Ni5Zn4Sn in P4/mmm, #123; PET-OMat-S (machine-learned potential) (remark: without LO-TO splitting); highest Γ-point phonon frequency: 232 cm-1
ceria (CeO2) in Fm-3m, +1% uniaxial strain along [110]; PBE (remark: without LO-TO splitting); highest Γ-point phonon frequency: 421 cm-1; vs experiment: unstrained CeO2 (cubic fluorite, Fm-3m): highest zone-centre phonon = 464 cm⁻¹ (ceramic, 300 K, Raman scattering)
ordered Si0.5Sn0.5 in Fm-3m, #225, ε_biax = -1.5% in the (001) plane; GFN1-xTB (tight binding) (remark: without LO-TO splitting); highest Γ-point phonon frequency: 337 cm-1
Pd5Ge2 in R-3m, #166; MACE-MPA-0 (machine-learned potential) (remark: without LO-TO splitting); highest Γ-point phonon frequency: 214 cm-1
Zr3Si3N8 in R3, #146; PET-OMAD-S (machine-learned potential) (remark: without LO-TO splitting); highest Γ-point phonon frequency: 877 cm-1
YRu2P2 in I4/mmm, #139; PET-OMat-S (machine-learned potential) (remark: without LO-TO splitting); highest Γ-point phonon frequency: 410 cm-1
V3NiSi4 in R3, #146; PET-OMat-S (machine-learned potential) (remark: without LO-TO splitting); highest Γ-point phonon frequency: 442 cm-1
cubic potassium bismuthide; SevenNet-l3i5+D3(BJ) (machine-learned potential) (remark: without LO-TO splitting); highest Γ-point phonon frequency: 113 cm-1
ordered Mg0.5Cd0.5Cl2, 2D slab, +2% in-plane uniaxial strain perpendicular to the shortest lattice vector; PBEsol (remark: without LO-TO splitting); highest Γ-point phonon frequency: 329 cm-1
1T-HfSe2 in P-3m1; optB88-vdW (remark: without LO-TO splitting); highest Γ-point phonon frequency: 209 cm-1
L12 NaPb3; PBEsol (remark: without LO-TO splitting); highest Γ-point phonon frequency: 145 cm-1
Ag2CuO2 in R-3m, #166; PET-OMat-S (machine-learned potential) (remark: without LO-TO splitting); highest Γ-point phonon frequency: 375 cm-1